Calculated properties

## Sc4PtAg2Ga (space group R-3m)
HSE12s results
calculated electronic band gap: 0.00 eV

## La2PdCdSb2O2 (space group P-4m2), on the lattice of La2PdZnSb2O2
r²SCAN results
mean NN distance: 2.582 Å
mean bond length between the Cd site and its 8 nearest neighbours: 2.847 Å

## monoclinic Cu2Al9 (space group P21/c), applied [010]–[100] shear of +4.5%
r²SCAN results
remark: doubtful
E(ε) − E(0): 2.963 meV atom⁻¹

## C4H14F2CoN2O6 (space group P21/c)
PBEsol+SOC results
total magnetic moment per atom: 0.10 μB/atom

## hexagonal VSe (space group P63/mmc), biaxial ε_∥ = +2.4%, (10-10) plane
HISS results
remark: not the ground state
total magnetic moment per atom: 1.50 μB/atom

## rhombohedral KSbTe2 (space group R3m)
GGA-PBEsol results
remark: without LO-TO splitting
ω_max(Γ): 158 1/cm

## cubic Ba2ZnSeO6 (space group Fm-3m), uniaxially strained by -1.2% along [001]
r²SCAN results
remark: doubtful: the gap is so narrow that the bands may be crossed or inverted
calculated E_g^dir: 0.091 eV

## Nb5WCo4 (space group P4/mmm)
r²SCAN results
volume: 14.6 A^3/atom

## TaW6Co (space group P4/mmm), on the lattice of TaW6Mo
r2SCAN+rVV10 results
near-Fermi-level density of states (DOS, window half-width ≈ 0.2 eV): 0.497 states/eV per atom
degree of spin polarisation around E_F: 8.76 %
maximum site-projected spin moment: 1.826 μB

## tetragonal Ba3CaTe4 (space group P4/mmm)
GGA-PBEsol results
average electron effective mass: 0.36 m₀

## trigonal Sb4S3Se2Te (space group P3m1)
HSEsol results
calculated E_g^dir: 0.655 eV

## triclinic CuMnO2 (space group P-1), [100] axis strained by +1%, remaining dimensions unchanged
r²SCAN results
maximum site-projected spin moment: 3.711 μB
E(ε) − E(0): 0.730 meV atom⁻¹
σ (uniaxial, tension positive): 2.554 GPa
measured: unstrained CuMnO2 (triclinic low-temperature crednerite (C-1 setting), P-1): ordered moment 3.03 μB (for Mn, 4 K, neutron powder diffraction)